Calculated properties

formula  space group  case  method  remark  result  observed
NaHgCrF6 (sodium mercury chromium fluoride)  No. 102  -  PBE+U  -  V/N 15 Å^3/atom  -
MgPbO2 (magnesium lead oxide)  -  nanosheet  HSE06  -  calculated direct gap Eg,dir 4.216 eV  -
WMoS4 (tungsten molybdenum sulfide)  No. 187  -  MS2  -  hole effective mass mh* harmonically averaged over directions 0.677 m_0  -
rhombohedral LaAlO3  R-3c  +1% biaxial strain in the (11-20) plane  PBEsol  -  static dielectric constant 28  unstrained LaAlO3 (perovskite, R-3c): static permittivity 24 (300 K, length-dependent impedance measurement)
Mg2 S3 Se1 Zn2  No. 1  Cm-type order, 50% pairs of dissimilar atoms  PBE  doubtful: it relaxed to a cell whose proportions differ from the given one's by over 8%  calculated band gap 2.0 eV  -
Ge  -  at a pressure of 8 GPa  WC  -  calculated band gap 0.3 eV  -
Fe-Co-Ni compound Fe3Co2Ni  No. 65  ε_biax = +2% in the (001) plane  PBE  -  electronic DOS in a window of about ±0.2 eV centered on the Fermi energy 1.110 states/eV per atom; spin polarisation of the electronic states near the Fermi level -74.83 %; highest spin moment of any atom 2.767 Bohr magnetons; strain energy 1.401 meV per atom; average in-plane stress (σxx + σyy)/2 (tensile > 0) 0.586 GPa  -
Ti-Ni compound TiNi  No. 129  at a pressure of 7.5 GPa  PET-MAD-S 1.6 (machine-learned potential)  -  V/N 13 Å^3/atom  TiNi (P21/m) at ambient pressure: volume 13.64 Å³/atom (diffraction)
Co3O2F4  Pmn21  -  RPBE  not the ground state  net magnetization 0.8 Bohr magnetons per atom  -
S1 Se3 W2  No. 187  -  PBE0  -  calculated band gap 1.7 eV  -
ζ′-Au5Sn  -  ε_biax = +0.8% in the (10-10) plane  MACE-MPA-0 (machine-learned potential)  -  V/N 19 Å^3/atom  unstrained Au5Sn (R32): volume 17.88 Å³/atom (diffraction)
Sn2P (tin phosphide)  No. 141  ε_biax = +2.25% in the (001) plane  PBE  -  calculated band gap 0.0 eV  -